| Formula | Space group | System | Functional | Remark | Result | measured |
|---|---|---|---|---|---|---|
| orthorhombic Ac₂Rh₅B₄ | Fmmm, No. 69 | - | DFT-r2SCAN | - | calculated energy gap 0.0 eV | - |
| monoclinic TlAlSi₃P₄ | Cm, No. 8 | - | r²SCAN+rVV10 | - | cell volume per atom 24 A^3/atom | - |
| LaPdTl | P-62m | - | DFT-r2SCAN | - | magnetization M 0.0 Bohr magnetons per atom | - |
| ZrO2: monoclinic ZrO2 with 2 Al and 1 O added, and 2 Zr removed, in charge state −1, structure 028a07 | - | - | Our DFT code (PBEsol) | - | E − E_initial -0.47 eV | - |
| Zn knocked out of GaP at +1.5% strain | - | - | VASP (LDA) | - | TDE 6.45 eV; minimum incident electron energy to displace an atom 165 keV; energy stored in the Frenkel pair 4.20 eV; Ea (return) 0.241 eV | - |
| ZnB2O4 | I-4 | - | DFT-HSE06 | - | calculated minimum vertical gap between the valence and conduction bands 7.35 eV | - |
| c-Zr3N4 | I-43d | - | DFT-r2SCAN | - | magnetization M 0.0 Bohr magnetons per atom | - |
| thallium ejected from its lattice site in InAs under an applied strain of +2% | - | - | VASP (LDA) | - | TDE 7.68 eV; minimum incident electron energy to displace an atom 485 keV; Ea (return) 0.359 eV; relaxation volume of the pair -8.03 Å3 | - |
| hexagonal Sr₃PO₄N | P6₃mc, No. 186 | - | r²SCAN+U ΔSCF, scaled to measurement | - | predicted lowest 4f → 5d excitation energy of Eu²⁺ 2.49 eV | - |
| monoclinic monocalcium aluminate | P2₁/m, No. 11 | neutral Ca vacancy, Ca-rich regime | DFT-r2SCAN | - | defect formation enthalpy ΔHf 9.9 eV | - |
| hexagonal CuRhO₂ | P6₃/mmc, No. 194 | - | DFT-HSE06 | - | calculated energy gap 2.2 eV | CuRhO2 (3-layer polytype, R-3m): band gap = 1.9 eV (powder, absorption edge in diffuse reflectance) |
| tetragonal NdRh₂In₇ | P4/mmm, No. 123 | - | DFT-r2SCAN | - | cell volume per atom 23 A^3/atom | - |
| trigonal NaSr₈N₄I₅ | P-3m1, No. 164 | Te-for-I substitution | r²SCAN+rVV10, against HSE06's band edges | - | acceptor ionisation energy (EA − EV) 0.43 eV; min(ET − EV, EC − ET) for the deepest defect level 0.43 eV; classical capture barrier 2.97 eV | - |
| A15 Nb₃Os | Pm-3n, No. 223 | - | DFT-r2SCAN | - | volumetric mass density 11.42 g/cm³; energy relative to competing phases -60 meV/atom; E_coh per atom 7.16 eV/atom; DOS at the Fermi level 0.65 per eV per atom | density = 11.59 g/cm³ |
| elpasolite Cs2NaLaCl6 | Fm-3m | - | r²SCAN+rVV10 | - | volumetric mass density 3.30 g/cm³; energy relative to competing phases 17 meV/atom; E_coh per atom 3.99 eV/atom | Cs2NaLaCl6 (elpasolite, Fm-3m): density = 3.26 g/cm³ (single crystal, Ce-doped) |
| HfN/3 nm HfO₂/0.5 nm SiO₂ gate stack whose O layer contains 2 C and 1 N | - | - | VASP (PBE) | - | threshold voltage 0.134 V; log10 of the gate leakage current density -7.33 A/cm²; effective workfunction 4.35 eV | - |
| 4H-SiC, doped with 10^18 cm⁻³ Al, grown at 1600 °C with anion share 1 | - | - | VASP (PBEsol with hybrid band edges) | - | log10 of the hole concentration in cm⁻³ 15.89; acceptor transition level relative to the VBM 0.354 eV; log₁₀ of the concentration of compensating charges in cm⁻³ 13.18; chemical-potential supersaturation -0.985 eV | - |
| WSe₂ doped to 10^20.6 cm⁻³ with niobium and grown at 1100 °C with the anion chemical potential a fraction 0.5 of the way from the anion-poor to the anion-rich limit | - | - | VASP (PBEsol with hybrid band edges) | - | log10 of the hole concentration in cm⁻³ 20.60; log10 of the solubility limit in cm⁻³ 20.86; chemical-potential supersaturation -0.171 eV | - |
| TmCuS2 | P3m1 | - | DFT-r2SCAN | 4f moments left out | magnetization M 0.0 Bohr magnetons per atom | - |
| rhombohedral AcScO₃ | R-3c, No. 167 | - | DD-r²SCANH with spin-orbit coupling | - | calculated energy gap 6.6 eV | - |
| Ti Σ7(21-30) with Ni | - | - | DFT-PBE | - | interfacial work of separation 3.32 J m⁻²; mean solute segregation energy -0.789 eV per solute; segregation energy of the most weakly bound solute -0.789 eV | - |
| monoclinic niobium diphosphide | C2/m, No. 12 | - | DFT-r2SCAN | - | E_f -0.8 eV/atom | - |
| rhombohedral La₃PtTeI₂ | R3m, No. 160 | - | optB86b-vdW | - | E_f -1.4 eV/atom | - |
| rhombohedral Al₃IrO₆ | R3, No. 146 | - | DFT-r2SCAN | - | cell volume per atom 9 A^3/atom | - |